Simulation summary

At the DFT (PBEsol) level, perovskite ZnKF₃ (space group Pm3̄m, no. 221) (under an applied pressure of 6 GPa) (remark: without LO-TO splitting) shows an ω_max(Γ) of 494 cm⁻¹. In experiments on ZnKF3 (Pm-3m) at ambient pressure, the highest zone-centre phonon is 408.1 cm⁻¹ (single crystal, infrared reflectivity at room temperature).
According to PET-OMAD-S (machine-learned potential), RhNiAl2 (space group P4/mmm) (remark: without LO-TO splitting) has an ω_max(Γ) of 388 cm⁻¹.
According to PET-OMAD-S (machine-learned potential), purple plague (Al₂Au) (remark: without LO-TO splitting) has an ω_max(Γ) of 260 cm⁻¹.
According to DFT (PBEsol), Zn₂BeS₂Se (space group P3m1, no. 156) ((0001)-plane biaxial strain: +3%) (remark: without LO-TO splitting) has an ω_max(Γ) of 579 cm⁻¹.
At the PET-OMAD-S (machine-learned potential) level, monoclinic ZrO₂ (remark: without LO-TO splitting) shows an ω_max(Γ) of 725 cm⁻¹. When ZrO2 (P21/c) is measured, the highest zone-centre phonon is 753 cm⁻¹ (monoclinic, powder, Raman spectroscopy).
At the DFT (PBEsol) level, B4 MgSe (remark: without LO-TO splitting) shows an ω_max(Γ) of 289 cm⁻¹.
At the PET-MAD-S 1.6 (machine-learned potential) level, CrB-type NiB ((001)-plane biaxial strain: +1%) (remark: without LO-TO splitting) shows an ω_max(Γ) of 734 cm⁻¹.
At the DFT (PBE) level, Al₂CuPt (space group P4/mmm, no. 123) (remark: without LO-TO splitting) shows an ω_max(Γ) of 304 cm⁻¹.
At the MS2 level, PtCs₂C₂ (space group P3̄m1, no. 164) (remark: without LO-TO splitting) shows an ω_max(Γ) of 1834 cm⁻¹. Measurements on PtCs2C2 (P-3m1) find a highest zone-centre phonon of 1835 cm⁻¹ (powder, Raman).
According to DFT (PBEsol), MoWGeSi (space group Pmm2, no. 25) (remark: without LO-TO splitting) has an ω_max(Γ) of 397 cm⁻¹.
According to DFT (PBEsol), ZrW2 (space group Fd-3m) (remark: without LO-TO splitting) has an ω_max(Γ) of 267 cm⁻¹.
According to DFT (PBEsol), AgMo₃ (space group Pm3̄m, no. 221) (remark: without LO-TO splitting) has an ω_max(Γ) of 237 cm⁻¹.
At the DFT (PBEsol) level, m-NbLaO₄ (under an applied pressure of 12 GPa) (remark: without LO-TO splitting) shows an ω_max(Γ) of 810 cm⁻¹. In the lab, NbLaO4 (monoclinic fergusonite, C2/c) at ambient pressure shows a highest zone-centre phonon of 803.4 cm⁻¹ (powder, 300 K, Raman spectroscopy).
According to MEAM (force field), alpha-Ti (space group P63/mmc) (remark: without LO-TO splitting) has an ω_max(Γ) of 257 cm⁻¹.
At the DFT (PBE) level, B2 AlIr (under an applied pressure of 10 GPa) (remark: without LO-TO splitting) shows an ω_max(Γ) of 305 cm⁻¹.
According to optB88-vdW, K2Te (space group Fm-3m) (remark: without LO-TO splitting) has an ω_max(Γ) of 112 cm⁻¹.